Simulation summary

1. Al1 Ga1 In2 S6 in C2/c, No. 15: PET-OMAD-S (machine-learned potential) cell volume per atom 22.3 Å³ per atom
2. Au2 C3 Co3 Pd1 Y6 in C2/m, No. 12: DFT-PBEsol cell volume per atom 17.4 Å³ per atom
3. Al2 Ga3 P4 Sb1 in C2, No. 5: GFN1-xTB (tight binding) cell volume per atom 22.9 Å³ per atom
4. perovskite calcium metaplumbate: r2SCAN+rVV10 cell volume per atom 13.5 Å³ per atom
5. Ag1 B1 C4 N2 P2 in Cmm2, No. 35: DFT-HSE06 cell volume per atom 23.0 Å³ per atom
6. Ru6CuIr2Co6 in Cm: DFT-PBEsol (remark: not the ground state) cell volume per atom 12.2 Å³ per atom
7. HfUN2 in P4/mmm: DFT (LDA) cell volume per atom 12.4 Å³ per atom
8. D022 VPt3: DFT-PBEsol cell volume per atom 14.4 Å³ per atom [experiment: volume 14.58 Å³/atom (diffraction)]
9. Ti2InN in R3m: PET-MAD-S 1.6 (machine-learned potential) cell volume per atom 14.4 Å³ per atom
10. Mn1 S1 Se3 Y2 in R-3m, No. 166: DFT-PBEsol cell volume per atom 25.7 Å³ per atom
11. N2 Ta2 Ti3 Zr3 in Fmmm, No. 69: SevenNet-l3i5 (machine-learned potential) cell volume per atom 16.7 Å³ per atom
12. C3 Ge2 Sn3 in R3m, No. 160: DFT-r2SCAN cell volume per atom 17.7 Å³ per atom
13. GeSi5 in R32: DFT-HSE06 cell volume per atom 20.5 Å³ per atom
14. B1 Cr1 Mg1 Y2 in P4/mmm, No. 123: DFT-r2SCAN cell volume per atom 22.3 Å³ per atom
15. MgCdZn4O6 in Cmmm: DFT (LDA) cell volume per atom 9.9 Å³ per atom
16. Ca5Ag4Zn in P4/mmm: r2SCAN+D4 cell volume per atom 24.6 Å³ per atom
17. A15 Zr3Au: MACE-MPA-0 (machine-learned potential) cell volume per atom 20.6 Å³ per atom [experiment: volume 20.64 Å³/atom (diffraction)]
18. Ba1 O6 W2 in P-31m, No. 162: DFT-r2SCAN cell volume per atom 15.5 Å³ per atom
19. Al1 Ga1 In4 Zr6 in I4/mmm, No. 139: r2SCAN+SOC cell volume per atom 20.9 Å³ per atom
20. Ba1 Ca2 N4 Sr1 Zn2 in Amm2, No. 38: AM05 cell volume per atom 18.4 Å³ per atom
21. K2CdSnS4 in I-4: DFT-HSE06 cell volume per atom 29.6 Å³ per atom
22. K2PbSnAs2 in P3m1: DFT-r2SCAN cell volume per atom 32.5 Å³ per atom
23. Nb3 Si2 in P4/mbm, No. 127: SevenNet-l3i5 (machine-learned potential) cell volume per atom 16.1 Å³ per atom
24. TiV4Mo in Cmmm: DFT-HSE06 cell volume per atom 14.0 Å³ per atom
25. Pb4 S3 Se2 Sn1 in Imm2, No. 44: DFT-r2SCAN cell volume per atom 27.4 Å³ per atom
26. Nb6AgHg3 in Amm2: HISS cell volume per atom 18.6 Å³ per atom
27. Ag1 Al2 Co1 in Cmme, No. 67: r2SCAN+rVV10 cell volume per atom 13.6 Å³ per atom
28. Gd1 O4 Ru1 in P21/c, No. 14: DFT-PBEsol (remark: not the ground state) cell volume per atom 12.0 Å³ per atom
29. LaBi2Sn3O6Br3 in Cm: DFT-HSE06 cell volume per atom 20.2 Å³ per atom
30. Os1 Ru1 Ta6 in C2/m, No. 12: MACE-MPA-0 (machine-learned potential) cell volume per atom 17.0 Å³ per atom
31. Ni5 Pd4 in I4/mmm, No. 139: DFT-HSE06 cell volume per atom 13.3 Å³ per atom
32. Mo1 P4 Ta2 W1 in P-6m2, No. 187: SevenNet-0 (machine-learned potential) cell volume per atom 15.1 Å³ per atom